DFT results

## GeSi7C7Sn in P3m1, no. 156, +1% strain along the [0001] axis, no transverse cell relaxation
GFN1-xTB (tight binding) results
DOS within ~0.4 eV of EF: 0.058 states/eV per atom
energy relative to the unstrained structure: 1.454 meV atom⁻¹
stress along the uniaxial loading direction (positive for tension): 3.567 GPa

## orthorhombic perovskite calcium ruthenium trioxide, +1.6% strain along the [100] axis, no transverse cell relaxation
CHGNet 0.3.0 (machine-learned potential) results
energy relative to the unstrained structure: 1.929 meV atom⁻¹
stress along the uniaxial loading direction (positive for tension): 3.337 GPa

## YSc5GaN7 in Cm, no. 8
PET-OMAD-S+D3(BJ) (machine-learned potential) results
modulus of rigidity (Hill average): 138.7 GPa
polycrystalline Young's modulus (Hill): 337.1 GPa
ν_VRH: 0.215
polycrystalline P-wave velocity: 8.624 km/s
isotropic aggregate VS: 5.197 km/s
Debye temperature derived from elastic moduli: 766.6 K

## Li4TaCo3O8 in R-3m, no. 166
DFT-PBEsol results
maximum spin magnetic moment on a single atom: 2.675 μB

## RbClF2 in R-3m, no. 166
PET-MAD-S 1.6 (machine-learned potential) results
volume per atom: 19.0 Å³/atom

## ThNi5 in P6/mmm, +0.75% biaxial strain in the (0001) plane
DFT-PBEsol results
net spin moment: 0.17 μ_B/atom

## Nb4AsP3 in C2, +2% biaxial strain in the (010) plane, other dimensions held
DFT-PBEsol results
remark: doubtful
DOS within ~0.2 eV of EF: 0.124 states/eV per atom

## K2ZnH2Br2 in P4/mmm
PBE+D3 results
remark: doubtful: it includes the strain energy of another functional's geometry
E_f: -0.83 eV atom⁻¹

## Cd2AsI in P3m1, no. 156, sheared by +3% between the [0001] and [1-100] axes
PBE+D3(BJ) results
average distance from each atom to its closest neighbor: 2.682 angstrom
shortest I nearest-neighbour distance: 3.023 angstrom
longest I bond length in the first coordination shell: 3.030 angstrom

## Ta2NbN3 in P-6, no. 174
DFT-PBE results
lattice parameter a: 5.235 angstrom
unit cell dimension c: 2.922 angstrom
ρ: 11.90 g/cm3
average distance from each atom to its closest neighbor: 2.090 angstrom
shortest Ta nearest-neighbour distance: 2.046 angstrom
longest Ta bond length in the first coordination shell: 2.169 angstrom

## GeSi2N4 in P21/m, no. 11, sheared by +1.5% between the [010] and [100] axes
PBE+D3(BJ) results
reciprocal of the direction-averaged inverse hole effective mass: 1.101 m0

## PbCd4Se5 in Imm2, no. 44, +1.5% isotropic strain within the (010) plane
DFT-PBE results
remark: doubtful
average electron effective mass: 0.79 m0

## GaAl2N3 in P3m1, -3% biaxial strain in the (0001) plane
PBE0@PBE results
calculated Eg (direct): 4.814 eV
experiment: GaAl2N3 (alloy, P63mc): band gap = 4.87 eV (film, optical transmittance and reflectance)

## platinum silicide in P213, no. 198
rev-vdW-DF2 results
DOS within ~0.2 eV of EF: 0.227 states/eV per atom

## SnBiSbTe4, 2D sheet
DFT (LDA) results
minimum optical phonon frequency ω_min at the Γ point (imaginary modes negative): 31.09 cm-1

## TiO2 in Pnma
DFT-PBE results
E_f: -3.05 eV atom⁻¹
experiment: TiO2 (phase not stated): formation enthalpy = -944.7 kJ/mol, or -3.264 eV/atom (298 K)

## antiperovskite La3InC
LAK results
remark: doubtful: it includes the strain energy of another functional's geometry
E_f: -0.45 eV atom⁻¹

## Pb2ZrTiO6 in P4mm
DFT-PBE results
remark: doubtful: it includes the strain energy of another functional's geometry
E_f: -2.35 eV atom⁻¹

## Ge5Si3 in P3m1, no. 156, -0.8% [11-20] uniaxial strain
DFT-PBEsol results
lattice parameter a: 3.943 angstrom
unit cell dimension c: 12.95 angstrom
ρ: 4.284 g/cm3
average distance from each atom to its closest neighbor: 2.399 angstrom
shortest Ge nearest-neighbour distance: 2.405 angstrom
longest Ge bond length in the first coordination shell: 2.472 angstrom

## zirconium titanate in P-4m2, no. 115, pressurized to 2.5 GPa
DFT-PBEsol results
volume per atom: 10.3 Å³/atom

## Sb2Sr2CaFe2O8 in I4/mmm, no. 139
optB86b-vdW+U results
maximum spin magnetic moment on a single atom: 3.619 μB

## Ta2AlN3 in Immm, at 8 GPa
DFT-PBEsol results
DOS within ~0.2 eV of EF: 0.256 states/eV per atom

## GeSi3O8 in C2, no. 5
PBE0@PBE results
calculated Eg (direct): 7.517 eV

## cadmium fluoride in P3121, no. 152
DFT-PBEsol results
average electron effective mass: 0.34 m0
experiment: CdF2 (Fm-3m): electron mass = 0.4 m_e

## MoSeTe in Pm, no. 6, +0.8% isotropic strain within the (001) plane
rev-vdW-DF2 results
reciprocal of the direction-averaged inverse hole effective mass: 1.484 m0
energy relative to the unstrained structure: 1.479 meV atom⁻¹
mean in-plane stress (negative in compression): 1.369 GPa

## GeSi2O6 in C2, no. 5
PET-OMAD-S (machine-learned potential) results
volume per atom: 13.1 Å³/atom

## NbCu in P4/mmm, no. 123
DFT-PBE results
volume per atom: 15.1 Å³/atom

## In2Ga2AlP5 in F222, no. 22
GFN1-xTB (tight binding) results
energy per atom referenced to the Imm2 atomic arrangement: -11.59 meV atom⁻¹

## Hf3Zr2N5 in R-3m, no. 166
DFT-PBEsol results
DOS within ~0.2 eV of EF: 0.311 states/eV per atom

## Fe9Pt2Pd in P4/mmm, no. 123
DFT-r2SCAN results
calculated band-gap energy: 0.00 eV

## Zr2GeO6 in Immm, no. 71
SevenNet-l3i5 (machine-learned potential) results
minimum optical phonon frequency ω_min at the Γ point (imaginary modes negative): -244.2 cm-1

## AlInMnNi in P4/mmm, no. 123, +2% isotropic strain within the (001) plane
WC results
calculated band-gap energy: 0.00 eV